Computed values

GAM predicts that CsVF₃ [Pm3̄m] has a magnetization M of 0.00 μB per atom.

optB88-vdW predicts that Co2Ni2GeSi [P4mm] (on the lattice of Pd2Ni2GeSi) has a magnetization M of 0.24 μB per atom.

HSE06 predicts that MoSbF₆ [R3̄] (remark: doubtful: it relaxed to a cell whose proportions differ from the given one's by over 8%) has a magnetization M of 0.38 μB per atom.

PBEsol+SOC gives GdOH [P4/nmm] a magnetization M of 2.32 μB per atom.

LDA gives cubic Laves phase YbCo₂ (+2% biaxial strain parallel to (001)) (remark: 4f moments left out) a magnetization M of 0.44 μB per atom.

HISS predicts that FePtNi4 [P2/m] has a magnetization M of 1.25 μB per atom.

Experiment gives unstrained FeGe (B20, P213) a saturation moment per atom of 0.5 μB (bulk, field-saturated helimagnet). rev-vdW-DF2 predicts that hexagonal FeGe [P6/mmm] (-3.6% uniaxial strain along [1-100], other dimensions held) has a magnetization M of 0.68 μB per atom.

r²SCAN+rVV10 gives BaMnGe [P4/nmm] (-3% biaxial strain parallel to (100)) a magnetization M of 1.32 μB per atom.

PBEsol predicts that Ta₂Ti₃CN₄ [P6̄m2] has a magnetization M of 0.12 μB per atom.

HSE06 predicts that Mg₂EuAs₂ [P3̄m1] (-1.5% biaxial strain parallel to (0001)) has a magnetization M of 1.40 μB per atom.

r2SCAN predicts that CrZnAl2 [I-4m2] (on the lattice of WZnAl2) has a magnetization M of 0.62 μB per atom.

As measured, unstrained Fe0.5Ni0.5 (alloy, Fm-3m) has a saturation moment per atom of 1.56 μB (single crystal, 300 K, disordered, volume magnetization). TPSS predicts that L10 NiFe [P4/mmm] (+3% uniaxial strain along [100]) has a magnetization M of 1.64 μB per atom.

PBEsol predicts that Rh₅Co [P4/mmm] (under an applied pressure of 1.5 GPa) has a magnetization M of 0.00 μB per atom.

PBEsol+SOC gives MnFeZnAl₃ [I4/mmm] (using the MnFeAgAl₃ cell parameters) a magnetization M of 0.41 μB per atom.

r2SCAN gives TiV₃ [P4/mmm] (using the TiNb₃ cell parameters) (remark: doubtful) a magnetization M of 1.17 μB per atom.

HSE06 predicts that ScRuCo₂C [P4/mmm] has a magnetization M of 0.49 μB per atom.

TM gives FePb₂ [I4/mcm] a magnetization M of 0.77 μB per atom.

PBEsol+SOC predicts that MgMoNi₂C [P4/mmm] (using the MgFeNi₂C cell parameters) has a magnetization M of 0.20 μB per atom.

HSEsol predicts that HfV3Ru4 [P4/mmm] has a magnetization M of 0.37 μB per atom.

r²SCAN+SOC predicts that RhCu [P4/mmm] has a magnetization M of 0.49 μB per atom.

BEEF-vdW predicts that HfVSi₂O₇ [C2] (under an applied pressure of 1.5 GPa) has a magnetization M of 0.27 μB per atom.

Experimentally, FeAu3 (alloy, Fm-3m) has a saturation moment per atom of 0.725 μB. r2SCAN gives FeAu₃ [I4/mmm] a magnetization M of 0.86 μB per atom.

LDA gives Sr₂CuI₆ [C2/m] a magnetization M of 0.00 μB per atom.

r2SCAN gives CoPt₅ [P4/mmm] a magnetization M of 0.62 μB per atom.

HSE06 gives AgMnO₂ [P2/c] (using the NaMnO₂ cell parameters) a magnetization M of 0.00 μB per atom.

LDA+SOC gives FeAl [Pm3̄m] a magnetization M of 0.35 μB per atom.

HISS predicts that Fe₃Co₄Ge₂ [P3̄m1] has a magnetization M of 1.81 μB per atom.

HSE06 predicts that Heusler MnNi₂Al has a magnetization M of 1.49 μB per atom.

PBEsol gives Ni₃CuAl₂ [P3m1] a magnetization M of 0.04 μB per atom.

r2SCAN predicts that Ta₃Cr [Pm3̄n] (using the Mo₃Cr cell parameters) (remark: doubtful: two programs disagree under PBEsol) has a magnetization M of 0.39 μB per atom.

As measured, unstrained MnFe2Si (Fm-3m) has a saturation moment per atom of 0.55 μB (polycrystal, 3 K, vibrating sample magnetometry). HSE06 gives Heusler MnFe₂Si (under +1.2% shear between [110] and [001]) (remark: doubtful: the cells may be in different spin or electronic states, so their differences needn't come from the stated change) a magnetization M of 2.21 μB per atom.

rMS-RPBEl gives CoPdAgIn [Pmmm] a magnetization M of 0.43 μB per atom.